Crystal  Symmetry  Case  lab value  Theory  Volume [Å3/atom]
P1 Pd3 Sr4  No. 25  -  -  DFT (r2SCAN)  27.4
Ni2 P2 Th1  No. 129  -  -  DFT (r2SCAN)  15.1
SrSeO4  I41/a  -  SrSeO4 (P21/c): volume 14.52 Å³/atom (diffraction)  DFT (r2SCAN)  13.9
Sn3Te4  R-3m  -  -  optB86b-vdW  32.0
As1 S2 Sc3  No. 71  -  -  DFT (r2SCAN)  18.6
Al1 Cu1 Se1 Te1  No. 24  -  -  r²SCAN+rVV10  24.1
Ni7 O8  No. 225  -  -  r²SCAN+U  9.5
lithium aluminum oxide  No. 122  -  LiAlO2 (P41212): volume 10.52 Å³/atom (diffraction)  DFT (r2SCAN)  10.1
Cu3 In1  No. 194  -  -  DFT (r2SCAN)  13.8
Sn3 Sr1 Te4  No. 166  -  -  r²SCAN+rVV10  33.3
Al1 O1 Zr3  No. 63  -  -  DFT (r2SCAN)  17.2
In3GaTe4  I-42m  -  -  r²SCAN+rVV10  31.0
C1 Ga2 Ti6  No. 225  spin-unpolarized  -  DFT (r2SCAN)  15.1
O6 Sc3 V1  No. 206  -  -  r²SCAN+U  11.5
Mn3 Ni1  No. 139  -  -  revTPSS  11.0
CdZnGe2As4  I-4  -  -  hybrid DFT (HSE06)  24.0
Ti3Os  Immm  -  -  DFT (r2SCAN)  15.8
H6 Mg2 Sr1  No. 123  -  -  r²SCAN+rVV10  12.6
Fe1 Mn1 Sn4  No. 97  -  -  DFT (r2SCAN)  20.0
Bi2 O6 Sr3  No. 139  -  -  DFT (r2SCAN)  17.9
La3BiO7  Cmcm  -  -  DFT (r2SCAN)  16.0
Cu3 O12 Ti4 Y1  No. 204  -  -  DFT (r2SCAN)  10.2
Ba2 Bi1 Ir1 O6  No. 148  -  -  DFT (r2SCAN)  15.3
Mn1 Sn2 Y1  No. 55  -  -  DFT (r2SCAN)  23.2
NdNi2Bi2  P4/nmm  -  -  DFT (r2SCAN)  21.6
ordered In0.75Ga0.25As  No. 215  -  -  r²SCAN+rVV10  28.7
PrMnRhSi2  I-4m2  -  -  DFT (r2SCAN)  17.4
Rb12Au5Bi  Immm  -  -  DFT (r2SCAN)  45.5
La1 Mn1 Rh1 Si2  No. 119  -  -  DFT (r2SCAN)  17.8
Cu3 Nb1 O4  No. 121  -  -  DFT (r2SCAN)  12.3
K8 Sb2 Se1  No. 156  -  -  DFT (r2SCAN)  38.6
Gd2 O5 Zr1  No. 63  -  -  DFT (r2SCAN)  16.2